| compound | space group | theory | isotropic Migdal–Eliashberg critical temperature [K] | lab value |
|---|---|---|---|---|
| actinium palladium hydride (AcPdH₃) | Pm-3m, no. 221 | isotropic Eliashberg theory in PBEsol | 0.0 | - |
| zirconium rhodium arsenide (Zr₄RhAs) | I422, no. 97 | isotropic Eliashberg theory in PBEsol | 1.4 | - |
| Ta2ReB2 | P4/mbm | isotropic Eliashberg theory in PBEsol | 0.7 | - |
| ThCd2 | P6/mmm | isotropic Eliashberg theory in PBEsol | 1.2 | - |
| pyrite-type CuS₂ | - | isotropic Eliashberg theory in PBEsol | 1.4 | superconducting temperature 1.5 K (by resistivity and heat capacity, on a single crystal) |
| LuCuSb2 | P4/nmm | isotropic Eliashberg theory in PBEsol | 0.1 | - |
| scandium rhodium hydride (ScRhH₂) | P4/mmm, no. 123 | isotropic Eliashberg theory in PBEsol | 1.6 | - |
| Th₂Au intermetallic | I4/mcm, no. 140 | isotropic Eliashberg theory in PBEsol | 3.4 | superconducting temperature 3.08 K |